First-principles data

r2SCAN meta-GGA predicts that monoclinic Eu2SiSe4 in P2_1 (remark: the magnetic order is undecided) has a maximum magnetic moment on an individual atom of 6.91 μB, a saturation magnetisation μ_0M_s of 0.85 T and a FM stabilisation energy against the most favourable competing order of 1 meV per magnetic atom. r2SCAN+rVV10 predicts that ScCrN2 in R-3m has a density ρ of 5.24 g/cc, an E_compound − E_competing phases of -23 meV per atom and a cohesive energy of the solid of 6.01 eV/atom. r2SCAN+rVV10 gives antifluorite potassium hexachloroplatinate(IV) a density ρ of 3.58 g/cc, an E_compound − E_competing phases of -145 meV per atom and a cohesive energy of the solid of 3.28 eV/atom. Measurements on it find a density of 3.5 g/cm³ (cubic, 298 K). r2SCAN meta-GGA gives InBr2 in I41/a a density ρ of 4.23 g/cc, an E_compound − E_competing phases of 24 meV per atom and a cohesive energy of the solid of 2.61 eV/atom. In the lab, InBr2 (orthorhombic, Pnna) shows a density of 4.22 g/cm³ (298 K). r2SCAN+rVV10 predicts that orthorhombic Bi3O3(OH)S in Cmc2_1 has a net magnetic moment μ of 0.00 μ_B/atom. r2SCAN meta-GGA predicts that EuCO3 in R3m has a heat of formation of -2.36 eV/atom. r2SCAN+U+rVV10 gives Sr2CrWO6 double perovskite in I4/m a maximum magnetic moment on an individual atom of 2.97 μB, a saturation magnetisation μ_0M_s of 0.00 T and a FM stabilisation energy against the most favourable competing order of -18 meV per magnetic atom. r2SCAN meta-GGA predicts that hexagonal CaMgAl4 in P6_3mc has a G of 25 GPa and a Young's modulus of elasticity of 66 GPa. DFT (PBE) gives the (001) facet of tetragonal La2Sb in I4/mmm an E_vac − E_F of 2.41 eV. r2SCAN+rVV10 gives orthorhombic Cs2CuNbSe4 in Fddd a mean atomic volume of 32.8 Å^3/atom. When it is measured, the volume is 33.39 Å³/atom (293 K, diffraction). r2SCAN meta-GGA predicts that trigonal NiZr4S8 in P3m1 has a mean atomic volume of 20.8 Å^3/atom. HSE06 hybrid DFT predicts that trigonal Ti(TeO3)2 in P3 has a computed band gap of 4.24 eV. an optimally tuned hybrid (PBE-based, with a spin-orbit correction) predicts that cubic Cs2ScInBr6 in Fm-3m has a min. direct gap minus E_g (optimally tuned hybrid DFT) of 0.00 eV. r2SCAN meta-GGA predicts that NaRuO2 in C2/m has a density ρ of 6.02 g/cc, an E_compound − E_competing phases of 62 meV per atom, a cohesive energy of the solid of 4.57 eV/atom and a total density of states (TDOS) at E_F of 0.11 per eV per atom. HSE06 hybrid DFT predicts that Mg3SeO6 in R3 has a computed minimum vertical gap between the valence and conduction bands of 4.76 eV. DFT (PBE) gives orthorhombic Rb2Mn7S8 in C222 a heat of formation of -0.79 eV/atom. HSE06 hybrid DFT gives NaAlSiO4 in I-4 a computed minimum vertical gap between the valence and conduction bands of 6.78 eV. PBEsol, harmonic predicts that Ba2TiPoO6 in R-3 has a PBEsol frequency of the lowest zone-center optical mode (imaginary given as negative) of -22 1/cm, a PBEsol maximum zone-center phonon frequency without the nonanalytic term of 724 1/cm, a minimum phonon wavenumber over wave vectors that double the unit cell (DFT-PBEsol, negative when imaginary) of 16 1/cm, a most negative phonon frequency (PBEsol, 0 if no imaginary modes) of -22 1/cm and an ω_max (PBEsol phonons) of 724 1/cm. r2SCANh gives monoclinic La5Lu3Hf8O28 in Pm a computed band gap of 5.48 eV. r2SCAN meta-GGA predicts that tetragonal beryllium carbonate (BeCO3) in I4_1/acd has a heat of formation of -2.05 eV/atom. In the lab, BeCO3 (phase not stated) shows a formation enthalpy of -234.6 kcal/mol, or -2.035 eV/atom (298 K). r2SCAN, on the structure from r2SCAN+rVV10, of the electrons alone gives monoclinic CsAg2PS4 in C2 a refractive index n (r2SCAN) of 2.238 and a birefringence calculated with r²SCAN of 0.266. a learned potential, on a structure that the potential relaxed and DFT didn't predicts that CsHgCoF6 in P42/mmc has a mean atomic volume of the structure optimised with a machine-learned potential and not with DFT of 17.02 Å^3/atom, a MLIP formation energy (MLIP-relaxed structure, no DFT relaxation) of -2.085 eV/atom and a ML-potential decomposition energy (negative if stable, structure relaxed by the potential and not by DFT) of 88 meV per atom. r2SCAN+rVV10 with independent particles and HSE06's gap, at long wavelengths gives K2Si5S11 in P1 (gap: HSE06, wavelength: 589, thickness: 500) a zero-frequency IPA refractive index n(0) of 2.20 and a Δn(ω→0) in the IPA of 0.038. r2SCAN+rVV10 gives chalcopyrite lithium indium selenide in I-42d a heat of formation of -1.03 eV/atom. r2SCAN meta-GGA gives orthorhombic Rb2PdSb2 in Cmcm a density ρ of 4.78 g/cc, an E_compound − E_competing phases of -44 meV per atom and a cohesive energy of the solid of 2.73 eV/atom. r2SCAN meta-GGA predicts that tetragonal MgMn3CoNi3 in P4mm has a density ρ of 7.04 g/cc, a cohesive energy of the solid of 3.98 eV/atom and a total density of states (TDOS) at E_F of 0.22 per eV per atom. HSE06 hybrid DFT gives monoclinic BaAg2PbS3 in P2/m a computed minimum vertical gap between the valence and conduction bands of 1.83 eV, a density ρ of 6.20 g/cc and an E_compound − E_competing phases of 35 meV per atom. r2SCAN meta-GGA predicts that orthorhombic Rh4Pb5 in Fmmm has a density ρ of 12.60 g/cc, an E_compound − E_competing phases of 2 meV per atom, a cohesive energy of the solid of 4.12 eV/atom and a total density of states (TDOS) at E_F of 0.38 per eV per atom. r2SCAN+U predicts that triclinic Fe3SbO4(AsO4)2 in P1 has a density ρ of 4.81 g/cc and an E_compound − E_competing phases of 83 meV per atom. r2SCANh predicts that double perovskite LiBa2ReO6 in Fm-3m has a computed minimum vertical gap between the valence and conduction bands of 3.16 eV, a computed band-gap energy (incl. SOC) of 3.08 eV, a density ρ of 7.03 g/cc and an E_compound − E_competing phases of -89 meV per atom. PBE+U gives tetragonal manganese metavanadate (MnV2O6) in I4/mmm a net magnetic moment μ of 0.00 μ_B/atom. HSE06 hybrid DFT predicts that monoclinic nickel diphosphide in C2/c has a computed minimum vertical gap between the valence and conduction bands of 1.50 eV. In the lab, NiP2 (C2/c) shows a band gap of 0.5 eV (monoclinic, polycrystal, thermal gap extrapolated to 0 K, resistivity vs temperature).